Computed values

Calculations on cubic ReO3 in Pm-3m, no. 221 with DFT-r2SCAN yield a theoretical band gap with spin-orbit coupling of 0.00 eV. As measured, it has a band gap of 0 eV (metallic, no gap).
With DFT-HSE06, we obtain for a random alloy of Ti0.9Zr0.1S3 in P21/m a theoretical band gap with spin-orbit coupling of 1.17 eV, a theoretical least direct gap of 1.19 eV and a theoretical gap bowing of 0.13 eV.
Calculations on a randomly mixed alloy of Cu2Cd0.4Zn0.6GeTe4 in I-42m, no. 121 with DFT-HSE06 yield a theoretical band gap with spin-orbit coupling of 0.35 eV, a theoretical least direct gap of 0.61 eV and a theoretical gap bowing of 0.04 eV.
With DFT-HSE06, we obtain for a random alloy of BN0.625P0.375 in P63/mmc (remark: The cell didn't keep the structure that is given, since its atoms moved up to 1.5 Å from their sites, the atoms of one kind of site moved 0.48 Å together and it was strained by 20%, so its values are those of a distorted form) a theoretical band gap with spin-orbit coupling of 2.91 eV.
With DFT-HSE06, we obtain for a randomly mixed alloy of ScInSi2O7 in C2/m, no. 12 a theoretical band gap with spin-orbit coupling of 5.49 eV and a theoretical gap bowing of 1.20 eV.
With DFT-HSE06, we obtain for a random alloy of In0.622Al0.378Sb in F-43m a theoretical band gap with spin-orbit coupling of 0.84 eV and a theoretical gap bowing of 0.20 eV.
Calculations on a randomly mixed alloy of CuxAg1−xInTe2 (x = 0.75) in I-42d, no. 122 with DFT-HSE06 yield a theoretical band gap with spin-orbit coupling of 0.82 eV and a theoretical gap bowing of 0.06 eV.
With DFT-HSE06, we obtain for a randomly mixed alloy of PbxMg1−xSe (x = 0.756) in Fm-3m, no. 225 a theoretical band gap with spin-orbit coupling of 0.97 eV.
With DFT-HSE06, we obtain for a randomly mixed alloy of InTaxNb1−xO4 (x = 0.1) in P2/c, no. 13 a theoretical band gap with spin-orbit coupling of 4.84 eV, a theoretical least direct gap of 4.98 eV and a theoretical gap bowing of 0.27 eV.
With DFT-HSE06, we obtain for a randomly mixed alloy of (LaxLu1−x)2O3 (x = 0.896) in Ia-3, no. 206 a theoretical band gap with spin-orbit coupling of 4.81 eV.
With DFT-HSE06, we obtain for a randomly mixed alloy of SnxZr1−xO2 (x = 0.929) in P42/mnm, no. 136 a theoretical band gap with spin-orbit coupling of 3.09 eV and a theoretical gap bowing of -0.98 eV.
With DFT-HSE06, we obtain for a randomly mixed alloy of YxSc1−xVO4 (x = 0.9) in I41/a, no. 88 a theoretical band gap with spin-orbit coupling of 4.30 eV.
Calculations on a randomly mixed alloy of Cu2CdGeTe2.5Se1.5 in I-42m, no. 121 with DFT-HSE06 yield a theoretical band gap with spin-orbit coupling of 0.56 eV, a theoretical gap bowing of 0.31 eV and a bowing with spin-orbit coupling of 0.45 eV.
With DFT-HSE06, we obtain for a randomly mixed alloy of Ge(Se1−xSx)2 (x = 0.104) in Fdd2, no. 43 a theoretical band gap with spin-orbit coupling of 2.53 eV, a theoretical least direct gap of 2.65 eV and a theoretical gap bowing of 0.65 eV.
With r2SCAN+rVV10, we obtain for CoCrTe4 in P2/m, no. 10 a theoretical band gap with spin-orbit coupling of 0.00 eV.
With DFT-HSE06, we obtain for a randomly mixed alloy of (GaxLu1−x)2O3 (x = 0.979) in C2/m, no. 12 a theoretical band gap with spin-orbit coupling of 4.07 eV and a theoretical least direct gap of 4.19 eV.
Calculations on a randomly mixed alloy of Zr(Te1−xSx)2 (x = 0.7595) in P-3m1, no. 164 with DFT-HSE06 yield a theoretical band gap with spin-orbit coupling of 0.80 eV and a least direct gap at the points calculated of 1.63 eV.
Calculations on a randomly mixed alloy of InxGa1−xN (x = 0.25) in P63mc, no. 186 with DFT-HSE06 yield a theoretical band gap with spin-orbit coupling of 2.32 eV and a theoretical gap bowing of 1.35 eV. Experimentally, In0.25Ga0.75N (alloy, P63mc) has a band gap of 2.55 eV (film, 105 nm, 295 K, optical transmission).
With DFT-HSE06, we obtain for a randomly mixed alloy of CuGa(Te1−xSex)2 (x = 0.25) in I-42d, no. 122 a theoretical band gap with spin-orbit coupling of 1.05 eV and a theoretical gap bowing of 1.10 eV.
Calculations on a randomly mixed alloy of CdxZn1−xTe (x = 0.114) in F-43m, no. 216 with DFT-HSE06 yield a theoretical band gap with spin-orbit coupling of 1.94 eV and a theoretical gap bowing of 0.30 eV.
With DFT-HSE06, we obtain for a random alloy of Cd0.636Ge0.364Se in P63mc (remark: The cell didn't keep the structure that is given, since its atoms moved up to 2.4 Å from their sites, so its values are those of a distorted form) a theoretical band gap with spin-orbit coupling of 1.38 eV.
With r2SCAN+rVV10, we obtain for Sr6PtN in C2/m, no. 12 a theoretical band gap with spin-orbit coupling of 0.00 eV.
With DFT-HSE06, we obtain for a randomly mixed alloy of SrZrxHf1−xO3 (x = 0.625) in Pnma, no. 62 a theoretical band gap with spin-orbit coupling of 5.56 eV, a theoretical least direct gap of 5.59 eV and a theoretical gap bowing of 0.23 eV.
Calculations on a randomly mixed alloy of In6W0.25Te0.75O12 in R-3, no. 148 with DFT-HSE06 yield a theoretical band gap with spin-orbit coupling of 3.04 eV and a theoretical gap bowing of 0.22 eV.